First-principles data

AlCuCo2 [I4/mmm]
functional: EAM (force field)
remark: without LO-TO splitting
highest optical phonon frequency at Γ: 321 cm^-1

In3Pd2 [P-3m1], +2% [11-20] uniaxial strain
functional: GGA-PBEsol
volume per atom: 19.8 A^3/atom

Zn5S4Te [I-4m2]
functional: r²SCAN
volume per atom: 21.2 A^3/atom

In2HgZnF10 [P-1]
functional: HSE
Hg–neighbour distance averaged over the 6 closest atoms: 2.311 Å

Au2RbPS4 [I222]
functional: GGA-PBEsol
remark: without LO-TO splitting
highest optical phonon frequency at Γ: 513 cm^-1

Ag3SO4F [P-43m]
functional: HSE
lattice parameter a: 5.056 Å
crystallographic density Dx: 5.637 g/cc
mean nearest-neighbour (NN) spacing: 1.941 Å
shortest center-to-vertex distance in the O coordination polyhedron: 1.479 Å
distance from O to its farthest first-shell neighbor: 1.479 Å

AlGaNAs [P3m1]
functional: r2SCAN+rVV10
remark: doubtful: it includes the strain energy of another functional's geometry
formation energy: -0.51 eV atom⁻¹

ScAg2NaCl6 [R-3]
functional: r2SCAN+D3(BJ)-ATM
highest zone-center phonon frequency of the computed cell: 290.1 cm^-1
mixing enthalpy with respect to R-3 Na3ScCl6 and R-3 Ag3ScCl6: -2.991 meV atom⁻¹

Au4AgSn3 [Pmm2], -2% uniaxial strain along [001]
functional: GGA-PBEsol
remark: without LO-TO splitting
highest optical phonon frequency at Γ: 174 cm^-1

HfCo2Si2 [I4/mmm], +0.75% (100) biaxial strain
functional: optB88-vdW
density of states within about 0.2 eV of the Fermi energy: 0.530 states/eV per atom
strain energy: 1.451 meV atom⁻¹
average in-plane stress (σxx + σyy)/2 (tensile > 0): 2.401 GPa

CaAl2Si2-type Cd2BaAs2 [P-3m1]
functional: r2SCANh
calculated energy band gap: 1.14 eV
observed: band gap = 0.73 eV (powder, photoluminescence)

Y2ScInN4 [I4/mmm], at 9 GPa
functional: HSE
calculated smallest direct gap: 1.869 eV

AgCd2Nb [P4/mmm]
functional: GGA-PBEsol
ρ(300 K): 15.5 micro-ohm cm

Al2GaScN4 [Pm]
functional: GGA-PBEsol
formation energy: -1.31 eV atom⁻¹

MgAs2O6 [P-31m]
functional: r2SCAN-L
remark: doubtful
hole eff. mass (directional harmonic avg.): 3.234 mₑ

Ga5CuHf [P4/mmm]
functional: PET-OMat-S (machine-learned potential)
G_VRH: 28.42 GPa
VRH Young's modulus: 76.67 GPa
elastic stiffness coefficient c11: 122.2 GPa
elastic stiffness coefficient c12: 45.92 GPa
elastic stiffness coefficient c13: 75.37 GPa
elastic stiffness coefficient c33: 138.3 GPa

BAlNP [Pmc2_1]
functional: PET-OMAD-S (machine-learned potential)
formation energy: -0.43 eV atom⁻¹

Au2VNb [P4/mmm], -1.5% (110) biaxial strain
functional: PBEsol+DMFT
largest paramagnetic-state d-shell local moment at long times: 0.902 μB
largest instantaneous d-shell magnetic moment: 2.119 μB
mass enhancement m*/m: 1.600

Zr2LaKO6 [Imm2]
functional: RS-DDH
calculated smallest direct gap: 5.772 eV

Y3ScC2 [R-3m]
functional: HSE
volume per atom: 21.7 A^3/atom

CuAgCl6 [P312]
functional: DFT-LDA
density of states within about 0.2 eV of the Fermi energy: 0.988 states/eV per atom

GaIn3P3As [Amm2]
functional: revTPSS
calculated smallest direct gap: 0.534 eV

V5NbHf2S12 [P1]
functional: GGA-PBEsol
volume per atom: 18.7 A^3/atom

ScNaTe2 [P-421m]
functional: r²SCAN
remark: without LO-TO splitting
highest optical phonon frequency at Γ: 260 cm^-1

CaSrAsBr [R3m]
functional: r²SCAN
formation energy: -1.87 eV atom⁻¹

Sc2PN [P4/mmm], under 1.5 GPa pressure
functional: HSE12
min. optical phonon freq. at Γ (imag. as negative): -205.5 cm^-1

AlGaNSb [R3m]
functional: GGA-PBEsol
density of states within about 0.2 eV of the Fermi energy: 0.223 states/eV per atom

Bi2SnCd [I-42d]
functional: DFT-LDA
calculated energy band gap: 0.00 eV

Ag3Tl3Te4Se2 [C2/m]
functional: PET-MAD-S 1.6 (machine-learned potential)
formation energy: -0.17 eV atom⁻¹

Hg2CdMgTe4 [Cm]
functional: MGGAC
calculated smallest direct gap: 1.254 eV

Cu2SrBaSi2 [P-3m1], cell parameters taken from BaCaCu2Si2
functional: HSE
calculated energy band gap: 0.00 eV

BaLaGa2Ge2 [P-3m1]
functional: r²SCAN
crystallographic density Dx: 6.050 g/cc
mean nearest-neighbour (NN) spacing: 2.775 Å
lattice parameter a: 4.255 Å
c-axis lattice parameter: 9.819 Å
average Ga-site bond length (3 nearest neighbors): 2.524 Å